DFT results

Q: What does LDA give for a (100)-oriented surface of Ca1 Ge2 Zn3 (space group C2/m, monoclinic) (21.5 Å film)?
A: The work function φ is 4.31 eV.

Task: estimate the HSE06 result for Pt substituting for Al in B2 IrAl (space group Pm-3m) (1 in 16).
Answer: N(E) within ~0.4 eV of EF 0.166 states/eV per atom

Task: estimate the PBEsol result for the (001) surface of TaPt3Ni (space group C2/c) (4.4 Å film).
Answer: surface energy 2.15 J/m2

Task: estimate the HSE06 result for Ba-site Sr in Ba2 Mg1 Si4 Zn3 (space group P-4m2, tetragonal) (1 in 8).
Answer: N(E) within ~0.4 eV of EF 0.189 states/eV per atom

Task: estimate the LDA result for I-site Te in Br2 I2 Pt1 (space group Cmmm, orthorhombic) (1 in 10).
Answer: total spin moment ms of the cell 1 μ_B and max. atomic spin moment ms 0.345 μ_B

Q: What does LDA give for a (110)-oriented surface of Ni4 Rh1 (space group I4/m, tetragonal) (7.9 Å film)?
A: The N(E) within ~0.2 eV of EF is 1.671 states/eV per atom, the spin polarization P close to the Fermi level is -47.97 % and the max. atomic spin moment ms is 0.793 μ_B.

Q: What does HSE06 give for a (001)-oriented surface of Mg1 Pd2 (space group Pnma, orthorhombic) (12.2 Å film)?
A: The work function φ is 4.07 eV.

Q: What does r2SCAN give for C1 Si5 (space group P-4m2, tetragonal)?
A: The a is 3.592 Å and the c-axis lattice parameter is 15.26 Å.

Task: estimate the r2SCAN result for Sb-site Bi (site 3 of 4) in Al2 As1 In3 Sb4 (space group C2, monoclinic) (1 in 12).
Answer: ΔE_sub 0.53 eV

Q: What does r2SCAN give for a neutral In monovacancy in In1 La2 Zn2 (space group P4/mbm, tetragonal) (30-atom cell, from the pure elements)?
A: The defect formation energy is 2.36 eV.

Q: What does HSE06 give for Ca1 O4 Tl2 (space group Cmcm, orthorhombic)?
A: The a is 3.326 Å, the unit-cell edge length b is 11.03 Å and the c-axis lattice parameter is 10.48 Å.
Experimentally, it has a = 3.325, b = 11.022, c = 10.479 Å (diffraction, on the paper's own axes).

Q: What does PBEsol give for the (110) surface of Ta5Mo4Pt (space group P4/mmm) (6.8 Å film)?
A: The work function φ is 4.76 eV.

Task: estimate the vdW-DF3-opt1 result for Mo6PtNi (space group P4/mmm).
Answer: N(E) within ~0.4 eV of EF 0.896 states/eV per atom

Q: What does r2SCAN give for a (001)-oriented surface of Mo6 Nb1 Ta5 (space group Immm, orthorhombic) (6.8 Å film)?
A: The nearest-neighbor distance averaged over all atoms is 2.749 Å, the vertical distance between the film's topmost and bottommost nuclei is 4.494 Å and the shortest interatomic distance is 2.733 Å.

Task: estimate the r2SCAN result for a neutral P monovacancy (3-fold site) in Ca1 P4 (space group P2_1/c, monoclinic) (30-atom cell).
Answer: total spin moment ms of the cell 1 μ_B and max. atomic spin moment ms 0.259 μ_B

Task: estimate the r2SCAN result for a neutral interstitial C atom in Hf1 In2 (space group P4/mmm, tetragonal) (24-atom cell).
Answer: maximum host-atom displacement 0.167 Å